Calculated properties

| formula | symmetry | case | method | remark | result | experiment |
|---|---|---|---|---|---|---|
| SbTaO₄ | Cmmm, #65 | - | PBE | - | volume 14 Å³/atom | SbTaO4 (Pnna): volume = 13.37 Å³/atom (diffraction) |
| silver (Ag) | C2/m, #12 | - | PBE | - | lattice constant a 4.113 Å; lattice constant b 4.169 Å; lattice constant c 2.907 Å; density 10.08 g/cm³; mean distance to the nearest neighbour 2.907 Å; β of the conventional cell 134.5 ° | Ag (Fm-3m): density = 10.5 g/cm³ (bulk) |
| niobium phosphide (NbP) | I4₁md, #109 | - | PBE | without LO-TO splitting | highest zone-center phonon 381 cm-1 | highest zone-centre phonon = 391 cm⁻¹ (single crystal, Raman at room temperature) |
| Sn₃ZnO₄ | - | atomically thin sheet, both in-plane lattice constants changed by +4.5% | PBEsol | - | electron effective mass 0.51 m_e | - |
| SiPCl | Ima2, #46 | - | PET-MAD-S 1.6+D3(BJ) (machine-learned potential) | doubtful: it relaxed to a cell whose proportions differ from the given one's by over 8% | shear modulus (Hill average) 7.92 GPa; Young's modulus (Hill average) 20.27 GPa; Poisson's ratio (Hill average) 0.280 | - |
| Hf3Zr2C2N3 | Cm | - | LAK | - | computed band gap 0.0 eV | - |
| cubic Sr2NiWO6 | Fm-3m | -0.8% biaxial strain in the (111) plane | PBEsol | doubtful | electron effective mass 0.65 m_e | - |
| CuCo₂Ge₂ | Pmma, #51 | - | LDA | - | density of states within about 0.2 eV of the Fermi level 0.715 states/eV per atom; spin polarisation near the Fermi level -2.23 %; largest spin moment on one atom 0.045 μB | - |
| Ti₅TaC₄ | P3m1, #156 | - | RPBE | - | magnetic moment 0.1 μB/atom | - |
| SnHf₃O₈ | Immm, #71 | - | HSE06@PBE | - | computed smallest direct gap 4.560 eV | - |
| Sr₂ZnN₂ | I4/mmm, #139 | biaxially strained by -2% in the (100) plane | PBEsol | - | electron effective mass 0.53 m_e | - |
| PtNi₃GeSi₃ | Pm, #6 | - | PBEsol | - | density of states within about 0.2 eV of the Fermi level 0.313 states/eV per atom | - |